At the LDA level, CsKH2I4 in I422 (at 0.5 GPa) shows a cell volume per atom of 34.0 Å3/atom.

According to r2SCAN, Rb$_{2}$PN$_{5}$ in #69 has a ΔE$_{f}$ of -0.07 eV atom⁻¹.

According to PBEsol+SOC, Co$_{4}$Al$_{2}$InGe in #47 has a magnetic moment of 0.21 μB/atom.

According to r²SCAN+SOC, SrMgCu$_{2}$Cd$_{2}$ in #164 has a N(E) within ~0.2 eV of E$_{F}$ of 0.423 states/eV per atom.

At the PET-MAD-S 1.6 (machine-learned potential) level, Zn$_{6}$Ag$_{2}$B in #225 (remark: doubtful: the cell is unstable against strain in DFT) shows a C11 of 159.4 GPa, a C12 of 57.33 GPa and a C44 of -6.99 GPa.

At the r2SCAN level, Ga2AlP2As in P3m1 (+2.4% biaxial strain in the (0001) plane) shows a length of lattice vector a of 4.002 Å, a cell length c of 9.476 Å, a mass density of 3.832 g/cc, a mean NN distance of 2.389 Å, a distance from aluminum to the closest atom in its first coordination shell of 2.366 Å and a longest Al–neighbour distance in the first coordination sphere of 2.450 Å.

At the r²SCAN+SOC level, MgPb$_{3}$SnS$_{5}$ in #160 shows a ΔE$_{f}$ of -0.72 eV atom⁻¹.

According to HSE12s, PdPb$_{2}$ in #140 has a N(E) within ~0.2 eV of E$_{F}$ of 0.408 states/eV per atom.

At the PET-MAD-S 1.6 (machine-learned potential) level, CsSrInI6 in P312 shows a shear modulus (VRH average) of 2.43 GPa, a Young's modulus (Voigt–Reuss–Hill average) of 6.67 GPa, a C11 of 15.40 GPa, a C12 of 10.05 GPa, a C13 of 7.12 GPa and a C33 of 7.60 GPa.

According to HSE06, ordered Cd$_{0.2}$Zn$_{0.8}$S$_{0.8}$Se$_{0.2}$ in #44 (constrained to the MgZn$_{4}$S$_{4}$Se lattice) has a computed energy gap of 2.76 eV.

According to PBEsol, LuZn$_{3}$InO$_{6}$ in #160 (remark: doubtful) has an average high-frequency dielectric constant of 4.920 and a polarization-averaged long-wavelength refractive index of 2.218.

At the HSE06 level, LaYGa$_{2}$Ge$_{2}$ in #164 (remark: doubtful: it includes the strain energy of another functional's geometry) shows a ΔE$_{f}$ of -0.76 eV atom⁻¹.

According to LDA+SOC, MnCu4In in F-43m has a magnetic moment of 0.66 μB/atom.

At the AM05 level, LaAuZnGa2 in I-4m2 shows a min. optical phonon freq. at Γ (imag. as negative) of 50.62 1/cm.

At the PBEsol level, bismuth triselenide in #11 shows a bulk modulus of 26 GPa. When Bi2Se3 (rhombohedral tetradymite, R-3m) is measured, the bulk modulus is 53 GPa (300 K, high-pressure powder XRD).

At the PBEsol level, Zn$_{5}$Ag in #123 shows a N(E) within ~0.2 eV of E$_{F}$ of 0.314 states/eV per atom.

According to BLYP, Ba3GeO5 in P-43m (remark: doubtful) has a directionally averaged hole effective mass (harmonic mean) of 1.149 mₑ.

At the r²SCAN+rVV10 level, Hf$_{2}$Mn in #139 (constrained to the Ta$_{2}$Mn lattice) shows a N(E) within ~0.2 eV of E$_{F}$ of 0.991 states/eV per atom and an average Fermi velocity of 3.374 10⁵ m/s.

According to HSE06, CaMnRhP$_{2}$ in #119 (+0.5% [100] uniaxial strain) has a N(E) within ~0.2 eV of E$_{F}$ of 0.259 states/eV per atom, an E$_{strain}$ of 0.326 meV per atom and a uniaxial stress (+ tensile, − compressive) of 1.329 GPa.

At the r2SCAN level, beryllium telluride in #136 (remark: without LO-TO splitting) shows an ω$_{max}$(Γ) of 504 1/cm. Experimentally, BeTe (F-43m) has a highest zone-centre phonon of 461 cm⁻¹ (film, Raman scattering).

According to r²SCAN+rVV10, TlNbOBr4 in C2 has a length of lattice vector a of 13.07 Å, a cell length b of 3.971 Å, a cell length c of 7.656 Å, a mass density of 5.553 g/cc, a mean NN distance of 2.439 Å and a β angle of the conventional unit cell of 107.6 °. When it is measured, a = 13.049, b = 4.027, c = 7.706 Å (crystal structure determination, on the paper's own axes).

At the SG4 level, Na2RbPS4 in I-42m (remark: without LO-TO splitting) shows an ω$_{max}$(Γ) of 534 1/cm.

At the PET-OMat-S (machine-learned potential) level, C15 TaV$_{2}$ (-3% [110] uniaxial strain) shows a cell volume per atom of 15.0 Å3/atom. As measured, unstrained TaV2 (Fd-3m) has a volume of 15.29 Å³/atom (diffraction).

At the OFR2 level, RuZnGaAl in F-43m shows a cell volume per atom of 13.7 Å3/atom.